First-principles data

| Compound | Space group | Case | Functional | Result | lab value |
|---|---|---|---|---|---|
| In2GeSiO6 | C2 | - | HSE06 | computed least direct gap 3.26 eV; density 5.30 g/cm³; energy above competing phases 145 meV/atom | - |
| Al2SnTe4 | C2 | - | r2SCAN | computed least direct gap 1.30 eV | - |
| SbSeI | Pmn2_1 | - | HSE06 | computed least direct gap 1.17 eV | - |
| Th7O12Se2 | P-6 | non-spin-polarized | HSE06 | computed least direct gap 2.97 eV; density 10.40 g/cm³ | - |
| GaO | Pnnm | - | HSE06 | computed least direct gap 2.92 eV | - |
| MoCaSrBaO6 | F-43m | - | HSE06 | computed least direct gap 3.58 eV; density 5.30 g/cm³; energy above competing phases 37 meV/atom | - |
| LiAlSiS4 | C2 | - | r²SCANh | computed least direct gap 4.41 eV; density 2.17 g/cm³ | - |
| SrCl2 | Pnma | - | HSE06 | computed least direct gap 6.80 eV | SrCl2 (Fm-3m): band gap 7.5 eV (Cl K and L2) |
| Ti2BiNaO6 | Pc | - | HSE06 | computed least direct gap 4.05 eV; computed band gap with spin-orbit coupling 3.88 eV | Bi0.5Na0.5TiO3 (rhombohedral perovskite, R3c): band gap 3.07 eV (powder, UV-vis absorption); Na0.5Bi0.5TiO3 (alloy, R3c): optical gap 3.03 eV (ceramic, UV-visible) |
| stannite Cu2ZnSiTe4 | I-42m | - | HSE06 | computed least direct gap 1.11 eV | band gap 1.47 eV (stannite, 300 K, direct) |
| Ra2ZnF6 | Fm-3m | - | HSE06 | computed least direct gap 7.29 eV; density 7.14 g/cm³; energy above competing phases 63 meV/atom | - |
| Ni2KS3 | R-3m | - | HSE06 | computed least direct gap 1.40 eV | - |
| Pb2OF2 | C2/c | - | r²SCAN+rVV10 | computed least direct gap 3.23 eV | - |
| SnO2H2 | Fdd2 | - | r²SCAN+rVV10 | computed least direct gap 3.74 eV | - |
| K3BP2 | P2_1/c | - | HSE06 | computed least direct gap 2.64 eV | - |
| wurtzite GaP | P63mc | - | HSE06 | computed least direct gap 2.17 eV | GaP (P63mc): band gap 2.19 eV (nanostructure, film, 10 K, photoluminescence excitation) |